Calculated properties

Ag2CdSnSSe3 [Cm, #8], point defect Fe_Sn, site fraction 1/4; HSE06 hybrid DFT; calculated largest gap near EF: 0.782 eV; calculated energy gap between occupied and unoccupied states: 0.000 eV; total spin moment ms of the cell: 4 μ_B; largest local spin magnetic moment μ_spin: 3.776 μ_B
InAl2N3 [Imm2], neutral H interstitial, 54-atom cell; vdW-DF2; calculated largest gap near EF: 1.809 eV; calculated energy gap between occupied and unoccupied states: 0.000 eV
TlCoCl3 [P63/mmc, #194]; HSE06 hybrid DFT; calculated largest gap near EF: 2.995 eV; calculated energy gap between occupied and unoccupied states: 2.995 eV; largest local spin magnetic moment μ_spin: 2.694 μ_B
ordered In0.5Al0.5P0.5Sb0.5 [Pmc21, #26], point defect Si_Sb, site fraction 1/8; DFT-LDA; calculated largest gap near EF: 0.202 eV; calculated energy gap between occupied and unoccupied states: 0.000 eV
CaSn2Br6 [C2/m, #12], point defect Ga_Sn, site fraction 1/6; DFT-LDA; calculated largest gap near EF: 1.296 eV; calculated energy gap between occupied and unoccupied states: 0.000 eV
6H-ZnS, point defect Mn_Zn (site 3 of 3), site fraction 1/18; HSE06 hybrid DFT; calculated largest gap near EF: 3.155 eV; calculated energy gap between occupied and unoccupied states: 3.155 eV; total spin moment ms of the cell: 5 μ_B; largest local spin magnetic moment μ_spin: 4.441 μ_B; vs expt.: undoped ZnS (6H, P63mc): band gap 3.84 eV
Sr2PdTeO6 [C2/m, #12], point defect Se_Te, x_Se = 25%; HSE06 hybrid DFT; calculated largest gap near EF: 2.870 eV; calculated energy gap between occupied and unoccupied states: 2.870 eV
HfBr2I2 [P2/c, #13], point defect Va_Br^{×}, 30-atom host supercell; HLE17; calculated largest gap near EF: 1.391 eV; calculated energy gap between occupied and unoccupied states: 1.008 eV
Rb2TeBr4I2 [I4/m]; r2SCAN meta-GGA; calculated largest gap near EF: 1.966 eV; calculated energy gap between occupied and unoccupied states: 1.966 eV
CaMg5Se6 [C2/m, #12], point defect Se_i^{×}, 36-atom host supercell; HSE06 hybrid DFT; calculated largest gap near EF: 3.053 eV; calculated energy gap between occupied and unoccupied states: 3.053 eV
AgHg2AlS4 [I-42m, #121], point defect Pb_Ag, site fraction 1/5; MGGAC; calculated largest gap near EF: 1.384 eV; calculated energy gap between occupied and unoccupied states: 0.000 eV
ilmenite-type CuVO3 [R-3, #148]; DD-PBE0; calculated largest gap near EF: 0.972 eV; calculated energy gap between occupied and unoccupied states: 0.972 eV
ordered Zn0.25Cd0.75Se [P-43m, #215], point defect Va_Se^{×}, 32-atom host supercell; SCAN; calculated largest gap near EF: 1.732 eV; calculated energy gap between occupied and unoccupied states: 1.732 eV
Rb2YScSe4 [P2/m], Lu substituting for Sc, 1 in 4; sX-LDA; calculated largest gap near EF: 2.267 eV; calculated energy gap between occupied and unoccupied states: 2.267 eV
CaGa2SiN4 [I-42m]; DFT-LDA; calculated largest gap near EF: 1.827 eV; calculated energy gap between occupied and unoccupied states: 1.827 eV
CuAuF5 [C2/c]; GW (G₀W₀@r2SCAN); calculated largest gap near EF: 4.162 eV; calculated energy gap between occupied and unoccupied states: 4.162 eV
ordered Hf0.5Ti0.5GeO4 [Imm2, #44]; AM05; calculated largest gap near EF: 1.474 eV; calculated energy gap between occupied and unoccupied states: 1.474 eV
RbICl [P-1, #2]; DD-r2SCANH; calculated largest gap near EF: 4.334 eV; calculated energy gap between occupied and unoccupied states: 4.334 eV
Cd3Hg2Te5 [Cm]; HSE06 hybrid DFT; calculated largest gap near EF: 0.821 eV; calculated energy gap between occupied and unoccupied states: 0.821 eV
RbTl3I4 [Cmmm, #65]; DSH; calculated largest gap near EF: 3.377 eV; calculated energy gap between occupied and unoccupied states: 3.377 eV
BaCu2Sb2Se6 [P-1, #2], point defect As_Se (next to 1 Cu and 2 Sb), site fraction 1/18; r2SCAN meta-GGA; calculated largest gap near EF: 0.565 eV; calculated energy gap between occupied and unoccupied states: 0.000 eV
BaZrO3 [I4/mcm], Pd substituting for Zr, 1 in 6; DFT-LDA (remark: doubtful); calculated largest gap near EF: 1.029 eV; vs expt.: undoped BaZrO3 (Pm-3m): band gap 5.02 eV (powder, diffuse reflectance)
GaBAs2 [P3m1]; HSE06 hybrid DFT; calculated largest gap near EF: 0.740 eV; calculated energy gap between occupied and unoccupied states: 0.740 eV
Y2CS [R-3m, #166], point defect S_i^{×}, 28-atom host supercell; HSE06 hybrid DFT; calculated largest gap near EF: 0.798 eV; calculated energy gap between occupied and unoccupied states: 0.798 eV
KNbO3 [Amm2], Na substituting for K, 1 in 6; HSE06 hybrid DFT; calculated largest gap near EF: 3.611 eV; calculated energy gap between occupied and unoccupied states: 3.611 eV
Mg7BeC16 [Immm], middle pair; HISS; calculated largest gap near EF: 4.196 eV; calculated energy gap between occupied and unoccupied states: 4.196 eV
In2AlP2As [P3m1, #156], point defect Cd_In (site 1 of 4), site fraction 1/16; HSE06 hybrid DFT (remark: doubtful); calculated largest gap near EF: 1.174 eV; total spin moment ms of the cell: 0.000 μ_B; largest local spin magnetic moment μ_spin: 0.000 μ_B
Ba2Ag2S2Se [P-1, #2], point defect I_S, site fraction 1/10; HSE06 hybrid DFT; calculated largest gap near EF: 1.707 eV; calculated energy gap between occupied and unoccupied states: 0.000 eV
ordered Mg0.5Cd0.5Te [P1, #1], point defect Hg_Cd (site 1 of 2), site fraction 1/8; HSE06 hybrid DFT; calculated largest gap near EF: 2.175 eV; calculated energy gap between occupied and unoccupied states: 2.175 eV
ordered Sc0.25In0.5Al0.25N [R-3m, #166], point defect Va_N^{×} (next to 3 In and 3 Sc), 32-atom host supercell; HSE06 hybrid DFT (remark: doubtful: the moment doesn't fit the electron count, so bands are partly filled on this k-mesh); calculated largest gap near EF: 1.687 eV; calculated energy gap between occupied and unoccupied states: 0.000 eV; total spin moment ms of the cell: 0.750 μ_B; largest local spin magnetic moment μ_spin: 0.078 μ_B
ordered PbS0.2Se0.6Te0.2 [I4mm, #107]; HSE06 hybrid DFT; calculated largest gap near EF: 0.925 eV; calculated energy gap between occupied and unoccupied states: 0.925 eV
MgZnSi2P4 [I-4]; optB88-vdW; calculated largest gap near EF: 1.417 eV; calculated energy gap between occupied and unoccupied states: 1.417 eV